Computed values

| Formula | Symmetry | Case | Method | Volume [Å³/atom] | experimental value |
|---|---|---|---|---|---|
| HfZr2O6 | I4/mmm | - | PBEsol | 10.7 | - |
| ordered Cd0.5Hg0.5Se0.5Te0.5 | P3m1, No. 156 | -1% uniaxial deformation along [0001] | PET-OMAD-S (machine-learned potential) | 31.2 | - |
| 3C-germanium carbide | - | - | PBEsol | 11.9 | - |
| TiAlO3 | R3c, No. 161 | +2% uniaxial deformation along [1-100] | SevenNet-l3i5 (machine-learned potential) | 9.8 | - |
| NiAs-type nickel(II) telluride | P63/mmc, No. 194 | - | LDA | 17.3 | volume = 18.45 Å³/atom (diffraction) |
| LiNa2CuSe2 | P-6m2 | -0.5% biaxial strain in the (0001) plane | PBEsol | 19.6 | - |
| In3BN4 | Cm, No. 8 | - | GFN1-xTB (tight binding) | 14.3 | - |
| LaTeVO6 | Cc | - | PBE+U | 14.0 | - |